Calculated properties

r2SCAN meta-GGA predicts that Na3PaF8 [I4/mmm] (+2.4% uniaxial strain along [001], other dimensions held) (remark: without LO-TO splitting) has a highest zone-center phonon of 536 cm⁻¹.

DFT-LDA gives B1 LaAs (remark: without LO-TO splitting) a highest zone-center phonon of 133 cm⁻¹.

DFT (PBEsol) predicts that LiScS₂ [P3m1, trigonal] (using the LiAlS₂ cell parameters) (remark: without LO-TO splitting) has a highest zone-center phonon of 479 cm⁻¹.

MACE-MPA-0 (machine-learned potential) gives FeAu₂Ni [P4/mmm, tetragonal] (remark: not the ground state; without LO-TO splitting) a highest zone-center phonon of 192 cm⁻¹.

PBE+D3(BJ) gives ordered Cd₀.₅Hg₀.₅Se₀.₅Te₀.₅ [P3m1, trigonal] (remark: without LO-TO splitting) a highest zone-center phonon of 170 cm⁻¹.

DFT-LDA gives PbSnCS [P3m1, trigonal] (remark: without LO-TO splitting) a highest zone-center phonon of 660 cm⁻¹.

DFT (PBEsol) predicts that ScYO3 [P3m1] (at 10 GPa) (remark: without LO-TO splitting) has a highest zone-center phonon of 584 cm⁻¹.

MACE-MPA-0 (machine-learned potential) predicts that RhPd [P4/mmm, tetragonal] (remark: without LO-TO splitting) has a highest zone-center phonon of 189 cm⁻¹.

PET-OMAD-S (machine-learned potential) predicts that ZrTi3Si3Ge [Pm] (remark: without LO-TO splitting) has a highest zone-center phonon of 437 cm⁻¹.

When unstrained TaAs (non-centrosymmetric body-centred tetragonal, I41md) is measured, the highest zone-centre phonon is 260.9 cm⁻¹ (single crystal, 300 K, polarized Raman scattering). DFT (PBEsol) gives TaAs [I41md] (-0.8% biaxial strain in the (001) plane) (remark: without LO-TO splitting) a highest zone-center phonon of 264 cm⁻¹.

SevenNet-0 (machine-learned potential) gives Lu₃InS₄ [Pm3̄m, cubic] (remark: without LO-TO splitting) a highest zone-center phonon of 227 cm⁻¹.

DFT (PBE) predicts that ordered KTa₀.₅Nb₀.₅O₃ [P4/mmm, tetragonal] (remark: without LO-TO splitting) has a highest zone-center phonon of 834 cm⁻¹.

SevenNet-l3i5 (machine-learned potential) predicts that ordered W₀.₅Mo₀.₅N [Pmm2, orthorhombic] (uniaxially strained by +1.5% along [010], zero transverse strain) (remark: without LO-TO splitting) has a highest zone-center phonon of 508 cm⁻¹.

DFT (PBEsol) predicts that Sc3AlO6 [R3] (remark: without LO-TO splitting) has a highest zone-center phonon of 660 cm⁻¹.

PET-MAD-S 1.6 (machine-learned potential) predicts that In3GaN2As2 [Pmm2] (remark: without LO-TO splitting) has a highest zone-center phonon of 485 cm⁻¹.

DFT (PBE) predicts that AgScPBr [R3m] (remark: without LO-TO splitting) has a highest zone-center phonon of 304 cm⁻¹.

PET-OMat-S (machine-learned potential) predicts that LuTlSe₂ [R3̄m, rhombohedral] (using the ScTlSe₂ cell parameters) (remark: without LO-TO splitting) has a highest zone-center phonon of 172 cm⁻¹.

DFT-LDA gives TaRhCo2 [P4/mmm] (remark: without LO-TO splitting) a highest zone-center phonon of 264 cm⁻¹.

PET-MAD-S 1.6 (machine-learned potential) predicts that Pb₂Pd₃Ga [R3̄m, rhombohedral] (remark: without LO-TO splitting) has a highest zone-center phonon of 216 cm⁻¹.

PET-OMat-S (machine-learned potential) predicts that PbGeSi4N8 [Pm] (remark: without LO-TO splitting) has a highest zone-center phonon of 972 cm⁻¹.

r2SCAN+rVV10 gives 2H-WTe2 [P63/mmc] (remark: without LO-TO splitting) a highest zone-center phonon of 246 cm⁻¹.

In experiments on unstrained AlSb (F-43m), the highest zone-centre phonon is 319 cm⁻¹ (infrared reststrahlen reflectivity). DFT-LDA gives wurtzite AlSb [P63mc] (+2.25% biaxial strain in the (0001) plane, other dimensions held) (remark: without LO-TO splitting) a highest zone-center phonon of 311 cm⁻¹.

PET-OMat-S (machine-learned potential) gives RuPtPdNi [Pmmm, orthorhombic] (remark: without LO-TO splitting) a highest zone-center phonon of 216 cm⁻¹.

PET-OMAD-S (machine-learned potential) predicts that Cs₂PbSnCl₆ [P4/mmm, tetragonal] (remark: without LO-TO splitting) has a highest zone-center phonon of 244 cm⁻¹.